First-principles data

AgTeI (C2/m) by DFT-r2SCAN -> cell parameter a 13.16 angstrom, unit-cell parameter b 4.246 angstrom, c 8.259 angstrom, density 6.075 g/cm3, average nearest-neighbour interatomic distance 2.751 angstrom, angle between the a and c axes of the conventional cell 120.9 °
post-perovskite MgGeO3 (Cmcm), Au substituting for Ge, 1 in 6 by GW (G₀W₀@r2SCAN) -> calculated maximum bandgap in the neighbourhood of the Fermi energy 1.491 eV, calculated gap between the highest occupied and lowest unoccupied levels 1.491 eV [experiment: undoped MgGeO3 (Pbca): optical gap = 5.68 eV (polycrystal, 295 K, diffuse reflectance)]
RaO (P63/mmc), (11-20) surface, 3.9 Å film by DFT-r2SCAN -> valence band maximum below the vacuum level 2.2 eV
Si2Te (Cmcm) by rVV10 -> calculated band gap 0.0 eV